Within DFT (PBEsol), a neutral Te interstitial in Sn3SeTe2 (space group P-3m1) (24-atom cell) is found to have a calculated energy of the lowest unoccupied state relative to the highest occupied state of 0.000 eV. Ba2ZrPbO6 (space group P4/mmm) was studied in DFT (PBE) (remark: doubtful), where its calculated electronic band gap equals 0.2 eV. Within PBE+D3(BJ), the (11-20) facet of wurtzite cadmium(II) selenide (8.6 Å film) is found to have an E_vac − E_CBM of 4.2 eV. Experiment gives CdSe (hexagonal, P63mc) an electron affinity of 4.95 eV. The (11-20) facet of TiWN2 (space group P-6m2) (7.1 Å film) was studied in DFT (PBEsol), where its work function equals 4.3 eV. A sheet of 3R-MoS2 (space group R3m) (1 layer) was studied in HSE06@PBE, where its ionization potential (IP) equals 6.1 eV. Measurements on MoS2 (2H monolayer, P63/mmc) find an ionisation energy of 6.02 eV (monolayer, UPS). Within vdW-DF, TaWN2 (space group Pmm2) is found to have an average DOS within approximately ±0.4 eV of the Fermi level of 0.398 states/eV per atom. Within DFT-LDA, ordered Sn0.5Ge0.5 (space group Pmma) is found to have an average DOS within approximately ±0.2 eV of the Fermi level of 0.101 states/eV per atom. Within DFT (PBEsol), LaYCl6 (space group P-6) (remark: doubtful) is found to have a hole effective mass mh* harmonically averaged over directions of 1.786 m₀. LaSO (space group Cmce) was studied in HSE06@PBE, where its calculated electronic band gap equals 2.5 eV. When it is measured, the band gap is 2.56 eV (powder, diffuse reflectance). Within r2SCAN meta-GGA, S replacing Se (site 2 of 4) in NbW3Se8 (space group P-6m2) (1 in 24) is found to have an average DOS within approximately ±0.4 eV of the Fermi level of 0.227 states/eV per atom. The (10-10) surface of HfN (space group P63/mmc) (5.4 Å film) was studied in SevenNet-0 (machine-learned potential), where its specific surface energy equals 1.9 J/m2. Within DFT (PBE), the (010) facet of TiNbO4 (space group Cmmm) (10.2 Å film) is found to have an average DOS within approximately ±0.2 eV of the Fermi level of 0.600 states/eV per atom. Within DFT (PBEsol), a neutral Ti-on-Mo antisite in TiNbRuMo (space group F-43m) (32-atom cell) is found to have an average DOS within approximately ±0.4 eV of the Fermi level of 0.729 states/eV per atom. Neutral Al on the Nb site in NbCo2Al (space group P4/mmm) (32-atom cell, from the pure elements) was studied in DFT-LDA (remark: doubtful: it includes the strain energy of another functional's geometry), where its defect formation enthalpy ΔHf equals -0.2 eV. Ge substituting for Si in orthorhombic PtSi (space group Pnma) (25% Ge) was studied in DFT (PBE), where its average DOS within approximately ±0.4 eV of the Fermi level equals 0.260 states/eV per atom. Within DFT (PBE), the (11-20) surface of InGaP2 (space group P3m1) (6.1 Å film) is found to have a nearest-neighbor distance averaged over all atoms of 2.407 angstrom, a slab thickness d between the centres of the outermost atoms of 4.596 angstrom and a shortest interatomic distance of 2.326 angstrom. Within PET-OMat-S (machine-learned potential), GeSi5P7N (space group Pm) is found to have a volume per atom of 21 Å^3/atom. Within DFT-LDA, RhCu2Al2 (space group R3m) is found to have an average DOS within approximately ±0.4 eV of the Fermi level of 0.473 states/eV per atom. SnGeSSe3 (space group Pm) was studied in DFT-LDA (remark: doubtful: the gap is so narrow that the bands may be crossed or inverted), where its calculated lowest direct band-gap energy E_dir equals 0.248 eV. rhombohedral Fe2S3O12 was studied in DFT (PBE), where its largest atomic spin magnetic moment equals 4.040 μ_B. Measurements on Fe2S3O12 (monoclinic, P21/c) find an ordered moment of 4.52 μB (for Fe, 4.2 K, both Fe sites constrained equal, powder neutron diffraction). Within MACE-MPA-0 (machine-learned potential), LaOs2Si2 (space group I4/mmm) is found to have a volume per atom of 18 Å^3/atom. Within DFT-LDA, the (100) surface of InGaPAs (space group Pmn21) (6.2 Å film) is found to have an ionization potential (IP) of 5.3 eV. Within DFT (PBEsol), the (11-20) surface of ScZnAlO4 (space group R3m) (4.9 Å film) is found to have a nearest-neighbor distance averaged over all atoms of 1.849 angstrom, a slab thickness d between the centres of the outermost atoms of 4.741 angstrom and a shortest interatomic distance of 1.701 angstrom. Hf2ZrCN2 (space group P3m1) was studied in optB88-vdW, where its average DOS within approximately ±0.4 eV of the Fermi level equals 0.279 states/eV per atom.